Calculated properties

| crystal | space group | case | method | result | measured |
|---|---|---|---|---|---|
| Sc2InS | - | (11-20) thin film, about 9 Å thick (on the ordered crystal's own axes) | GGA-PBEsol | lattice constant a 6.075 Å; lattice constant b 7.889 Å; mean distance to the nearest neighbour 2.585 Å; height between the outermost atoms 7.474 Å | - |
| KC | I4_1/acd | B_C center, 1 in 16 | HSE | lattice constant a 7.645 Å; lattice constant c 14.64 Å; mean distance from the doped site to its nearest neighbour 1.378 Å; change in volume per atom 1.108 % | - |
| RuIr3 | P-6m2 | Pt substituting for Ir (next to 12 Ir), 1 in 27 | r²SCAN | lattice constant a 2.725 Å; lattice constant c 8.760 Å; mean distance from the doped site to its 12 nearest neighbours 2.749 Å; change in volume per atom 0.231 % | - |
| gamma-Ba4Ta2O9 | P6_3/m | - | r²SCAN | lattice constant a 6.095 Å; lattice constant c 16.53 Å | a = 6.189, c = 16.128 Å (diffraction) |
| barium triselenide (BaSe3) | Cmcm | - | HSE | lattice constant a 8.537 Å; lattice constant b 10.79 Å; lattice constant c 5.991 Å | - |
| BaSrGeS4 | P2_1/m | B_Ge center, 25% B | r²SCAN | lattice constant a 6.760 Å; lattice constant b 6.583 Å; lattice constant c 8.605 Å; mean distance from the doped site to its 4 nearest neighbours 1.958 Å; change in volume per atom -3.168 % | - |
| In5Bi | R32 | - | r²SCAN | lattice constant a 5.751 Å; lattice constant c 17.43 Å; density 7.811 g/cm³; mean distance to the nearest neighbour 3.287 Å; shortest distance between two atoms 3.253 Å | - |
| Ga8P7As | R3 | - | r²SCAN | lattice constant a 9.511 Å; lattice constant c 11.64 Å | - |
| HfTaS2Se2 | C2/m | - | r2SCAN+D3(BJ) | lattice constant a 13.58 Å; lattice constant b 3.532 Å; lattice constant c 6.155 Å | - |
| Al4Hf2ZrC6 | R-3m | Zn substituting for Al (site 1 of 2), 1 in 16 | r²SCAN | lattice constant a 3.324 Å; lattice constant c 49.03 Å; mean distance from the doped site to its 4 nearest neighbours 2.141 Å; change in volume per atom 0.270 % | - |
| Al8C3N4 | R-3m | - | r²SCAN | lattice constant a 3.213 Å; lattice constant c 55.37 Å | a = 3.211 Å |
| ordered Sn0.25Si0.25Ge0.5 | P-4m2 | - | r²SCAN | lattice constant a 4.117 Å; lattice constant c 11.72 Å | - |